DFT-r2SCAN predicts that LiCoN (Pmn21) has a reflectivity at 589 nm of 53.55 %, an optical constant n at 589 nm of 3.173, an imaginary part of the refractive index at 589 nm of 3.148, an optical constant n at 193 nm of 1.717 and an imaginary part of the refractive index at 193 nm of 1.472.
r2SCAN+D3(BJ) predicts that C2I4 (P21/c) (at 2 GPa) has a calculated minimum direct band gap of 2.573 eV.
B3LYP gives double perovskite Ba2LuRuO6 a calculated E_gap of 2.22 eV.
DFT-r2SCAN predicts that NaAuCl4 (C2/c, #15) has a calculated minimum direct band gap of 1.918 eV.
MACE-MPA-0+D3(BJ) (machine-learned potential) predicts that SbGaS2Se (Cmc2_1, #36) has a mean atomic volume of 25.2 Å^3/atom.
DFT-HSE06 gives CrMn2Cl6 (C2/m, #12) a total magnetic moment per atom of 1.56 μB/atom.
MS-PBEl gives SnMoSSe3 (Pm, #6) a calculated E_gap of 0.00 eV.
vdW-DF-C09 predicts that FePd2Ni (P2/m) has a mean atomic volume of 13.0 Å^3/atom.
DFT (LDA) predicts that LaSb (F-43m, #216) (remark: doubtful: it includes the strain energy of another functional's geometry) has a formation energy from the elements of -0.57 eV per atom. In experiments on LaSb (Fm-3m), the formation enthalpy is -261.1 kJ/mol (300 K, direct-reaction isoperibol calorimetry).
DFT-HSE06 gives Rh5PtNi4 (P3m1, #156) (-1.2% uniaxial deformation along [0001]) (remark: doubtful: the cells may be in different spin or electronic states, so their differences needn't come from the stated change) a density of states within about 0.2 eV of the Fermi energy of 0.474 states/eV per atom, a spin polarization near E_F of 6.84 %, a highest spin magnetic moment among all atomic sites of 1.258 Bohr magnetons and an E_strained − E_unstrained of 0.494 meV/atom.
DFT-r2SCAN predicts that TiNb2Mo3 (Cmmm) has a formation energy from the elements of -0.10 eV per atom.
DFT-r2SCAN predicts that Ta2W3Ti2 (R-3m, #166) has a density of states within about 0.2 eV of the Fermi energy of 1.123 states/eV per atom, a VRH shear modulus G of 67.59 GPa, a Hill Young's modulus E_H of 183.5 GPa, an elastic constant C11 of 309.6 GPa, an elastic constant C12 of 154.7 GPa and an elastic constant C13 of 171.9 GPa.